Computed values

Task: estimate the PBE0@PBE result for In3Al2BN6 (space group P31m) (+1% uniaxial strain along [0001]).
Answer: calculated band-gap energy 2.38 eV

Q: What does PBE+D3(BJ) give for SnSSe (space group P3m1) (on the lattice of PtSSe)?
A: The calculated band-gap energy is 0.00 eV.
Experimentally, SnSSe (alloy, P-3m1) has a band gap of 1.59 eV (nanostructure, diffuse reflectance).

Q: What does WC give for Na$_4$Cl$_3$Br (space group Pmmm)?
A: The calculated band-gap energy is 3.59 eV.

Task: estimate the HSE06@PBE result for Sr3CaHF7 (space group Amm2).
Answer: calculated band-gap energy 6.25 eV

Q: What does DFT (PBE) give for Bi$_4$NO$_4$Br (space group C2/m) (uniaxial [010] strain of -4.5%)?
A: The calculated band-gap energy is 0.70 eV.

Q: What does vdW-DF-cx give for C (space group Fd$\bar{3}$m) (biaxially strained by +2.4% in the (001) plane)?
A: The calculated band-gap energy is 3.26 eV.
Experimentally, unstrained C (diamond, Fd-3m) has a band gap of 5.4 eV (300 K).

Q: What does HSE06@PBE give for SnSiC$_2$ (space group P6$_3$mc)?
A: The calculated band-gap energy is 2.44 eV.

Q: What does DFT (PBEsol) give for InSc$_3$N$_4$ (space group C2/m)?
A: The calculated band-gap energy is 0.94 eV.

Task: estimate the PBE0@PBE result for zinc-blende AlSb (biaxially strained by -1.5% in the (001) plane).
Answer: calculated band-gap energy 2.25 eV
In experiments on unstrained AlSb (sphalerite, F-43m), the band gap is 1.6 eV (298 K).

Task: estimate the DFT-LDA result for In$_6$WTi (space group C2/m).
Answer: calculated band-gap energy 0.00 eV

Task: estimate the hybrid DFT (HSE06) result for Cd$_4$S$_2$SeTe (space group P3m1).
Answer: calculated band-gap energy 0.53 eV

Task: estimate the HSE06@PBE result for AgLiSb2F12 (space group R-3m).
Answer: calculated band-gap energy 3.83 eV

Task: estimate the hybrid DFT (HSE06) result for WZ AlAs.
Answer: calculated band-gap energy 2.42 eV
In the lab, AlAs (F-43m) shows a band gap of 2.2 eV (298 K).

Task: estimate the hybrid DFT (HSE06) result for In<sub>4</sub>AlGaSe<sub>3</sub>S<sub>3</sub> (space group Cm).
Answer: calculated band-gap energy 2.04 eV

Q: What does DFT (PBE) give for TlCu$_2$Te$_2$ (space group I4/mmm) (biaxially strained by +1% in the (001) plane)?
A: The calculated band-gap energy is 0.00 eV.

Q: What does HSE06@PBE give for PbClI (space group F-43m)?
A: The calculated band-gap energy is 3.18 eV.

Task: estimate the PW91 result for WC-type MoN (space group P$\bar{6}$m2).
Answer: calculated band-gap energy 0.00 eV
As measured, MoN (hexagonal, ordered, P63mc) has a band gap of 0 eV (a metal, no gap).

Q: What does PW91 give for Al$_4$P$_2$BiSb (space group Pmm2)?
A: The calculated band-gap energy is 0.22 eV.

Task: estimate the HSE06@PBE result for a 2D sheet of InS (uniaxial ΔL/L$_0$ = +0.75% along the in-plane direction orthogonal to a shortest lattice vector).
Answer: calculated band-gap energy 2.36 eV

Q: What does LAK give for TaAlO$_4$ (space group I4$_1$md) (same cell size and shape as VTaO$_4$)?
A: The calculated band-gap energy is 3.30 eV.

Q: What does HSE06@PBE give for YLuO$_3$ (space group P3m1)?
A: The calculated band-gap energy is 6.17 eV.

Q: What does DFT (PBEsol) give for CoLaO$_3$ (space group Imma) (biaxially strained by -3% in the (010) plane)?
A: The calculated band-gap energy is 0.00 eV.
When unstrained CoLaO3 (R-3c) is measured, the band gap is 0.3 eV.

Task: estimate the DFT (PBE) result for RuTiO$_3$ (space group R$\bar{3}$).
Answer: calculated band-gap energy 0.18 eV

Q: What does DFT (PBE) give for Ge$_3$Si$_3$N$_8$ (space group Pm) (biaxially strained by +1% in the (100) plane)?
A: The calculated band-gap energy is 2.83 eV.